Calculated properties

SiGe3 (R3m), -3% biaxial strain in the (0001) plane
functional: MACE-MPA-0 (machine-learned potential)
remark: without LO-TO splitting
top optical phonon: 363 cm⁻¹

Sn₂CaSr₃O₈ (Pm, monoclinic)
functional: GW (G₀W₀@HSE06)
computed band gap: 4.88 eV

ReZnO₃ (R3̄, rhombohedral), on the lattice of ZnMnO3
functional: r²SCAN
mean distance to the nearest neighbour: 1.900 Å
mean distance from the Re site to its 6 nearest neighbours: 2.009 Å

AlGa₃PAs₃ (Amm2, orthorhombic), +1.5% biaxial strain in the (001) plane
functional: PBEsol+D3(BJ)
volume: 22.1 Å³ per atom

stannite ZnAg₂SiSe₄
functional: r2SCAN+D3(BJ)-ATM
remark: without LO-TO splitting
top optical phonon: 415 cm⁻¹

CuInS2 (R3m)
functional: PET-OMAD-S (machine-learned potential)
energy of formation: -0.45 eV per atom
lab value: CuInS2 (I-42d): formation enthalpy -222 kJ/mol (give or take 0.034, from 902 to 1,110 K, by Knudsen-cell mass spectrometry)

Zn₃Mg₂O₅ (I4̄m2, tetragonal)
functional: GGA-PBEsol
static permittivity: 8.0

AlInCuLiSe₄ (I4̄, tetragonal)
functional: PET-OMat-S (machine-learned potential)
elastic Debye temperature: 244.4 K

CaFeOS (Cmc21)
functional: HSE
mean electron mass: 1.01 electron masses

NiAs-type CuSn (P6₃/mmc, hexagonal), +1% biaxial strain in the (0001) plane
functional: r²SCAN
lattice constant a: 4.180 Å
lattice constant c: 4.981 Å
density: 8.032 g/cm³
mean distance to the nearest neighbour: 2.603 Å
shortest distance from Sn to its first shell of neighbours: 2.716 Å
longest distance from Sn to its first shell of neighbours: 2.716 Å
lab value: unstrained CuSn (P63/mmc): a = 4.19, c = 5.086 Å (diffraction)

arsenopyrite-type FeAsTe, -3% uniaxial strain along [010]
functional: HSE
remark: without LO-TO splitting
top optical phonon: 360 cm⁻¹

chalcopyrite MgSiAs₂ (I4̄2d, tetragonal), +3% biaxial strain in the (001) plane
functional: GGA-PBEsol
remark: without LO-TO splitting
top optical phonon: 388 cm⁻¹

TlSe-type InGaTe2 (I4/mcm), +2% biaxial strain in the (110) plane
functional: r²SCAN
lattice constant a: 8.571 Å
lattice constant c: 6.921 Å
density: 5.748 g/cm³
mean distance to the nearest neighbour: 2.861 Å
shortest distance from In to its first shell of neighbours: 3.460 Å
longest distance from In to its first shell of neighbours: 3.661 Å

Ag₄HfMg (Cmmm, orthorhombic), at 6 GPa
functional: HSE
density of states within about 0.2 eV of the Fermi level: 0.312 states/eV per atom

CV₂ (P3̄m1, trigonal), -1.2% uniaxial strain along [11-20]
functional: GFN1-xTB (tight binding)
volume: 10.7 Å³ per atom
lab value: unstrained CV2 (Pbcn): volume 10.99 Å³/atom (diffraction)

In6As5N (P31m), -1% biaxial strain in the (10-10) plane
functional: r²SCAN
energy relative to the unstrained cell: 1.846 meV/atom
mean in-plane stress, positive in tension: -1.185 GPa